Crystal & Space group & Theory & Remark & Result & experiment \\
\hline
InVO$_4$ & Cmcm & revPBE & - & lattice constant a 5.825 Å; lattice constant b 8.803 Å; lattice constant c 6.801 Å & a = 5.765, b = 8.542, c = 6.592 Å (on the paper's own axes) \\
tetragonal SrWO$_4$ & - & r2SCAN+D4 & without LO-TO splitting & top optical phonon 934 cm-1 & highest zone-centre phonon = 921 cm⁻¹ (room-temperature Raman scattering) \\
wurtzite MgTe & - & PBE0 & - & energy of formation -1.06 eV/atom & formation enthalpy = -208 kJ/mol (powder, tabulated experimental enthalpy) \\
GdIn$_3$ & Pm$\bar{3}$m & rVV10 & - & spin moment of Gd 7.01 μB & - \\
2H-WSe2 & P63/mmc & revPBE+D3 & - & energy of formation -0.57 eV/atom & formation enthalpy = -190.2 kJ/mol (298.15 K, third-law evaluation of vapour pressures at 1173-1423 K, uncertainty 10 kJ/mol, Knudsen effusion) \\
C15 ZrZn2 & Fd-3m & PBE0 & - & spin moment of Zr 0.65 μB & - \\
B1 AgBr & - & RPBE & - & energy of formation -0.32 eV/atom & formation enthalpy = -100.4 kJ/mol (298.15 K) \\
BaMn$_2$P$_2$ & I4/mmm & DFT-LDA & - & energy of formation -0.82 eV/atom & - \\